Computed values

According to PBE, Lu3Ni7B2 (space group P6_3/mmc) has a magnetization M of 0.00 Bohr magnetons per atom.
According to PBEsol, Ti2W3Cu (space group C2) (at 6 GPa) has a lattice constant a of 5.092 angstrom, a length of lattice vector b of 7.990 angstrom, a c-axis length of 4.941 angstrom, a mass density of 13.22 g/cm^3, an average nearest-neighbour interatomic distance of 2.606 angstrom and a min. W–1NN distance of 2.598 angstrom.
According to HSE06@PBE, rhombohedral MoS2 has a theoretical bandgap of 1.25 eV.
At the SevenNet-0+D3(BJ) (machine-learned potential) level, Ge2SiN4 (space group Imma) (-2% biaxial strain in the (001) plane) shows a V/N of 9.3 Å3/atom.
According to PBEsol, cubic perovskite BaTiO3 ((001) biaxial strain, ε = -1.5%) has an energy difference ΔE with respect to the unstrained lattice of 6.676 meV/atom and a mean in-plane normal stress in the tension-positive convention of -5.695 GPa.
According to SevenNet-l3i5 (machine-learned potential), GeSiCSn (space group Pmn2_1) has a V/N of 17.3 Å3/atom.
According to r2SCAN, KFeSe2 (space group C2/c) has a V/N of 28.1 Å3/atom.
At the HSE06 level, a sheet of GeS (on the lattice of GeSe) shows a theoretical bandgap of 2.12 eV.
At the PBE level, SiO2 (space group C2) (+2% biaxial strain in the (001) plane) shows a V/N of 17.9 Å3/atom. Experimentally, unstrained SiO2 (P3221) has a volume of 13.03 Å³/atom (diffraction).
According to r2SCAN, Hf5ZrCN5 (space group Cm) (-1.6% uniaxial strain along [001]) has a V/N of 11.7 Å3/atom.
At the HSE06@PBE level, NaMgAs (space group P4/nmm) (at 0.5 GPa) shows a theoretical bandgap of 1.80 eV.
According to PBEsol, Hg4STe3 (space group Pmm2) has a V/N of 32.1 Å3/atom.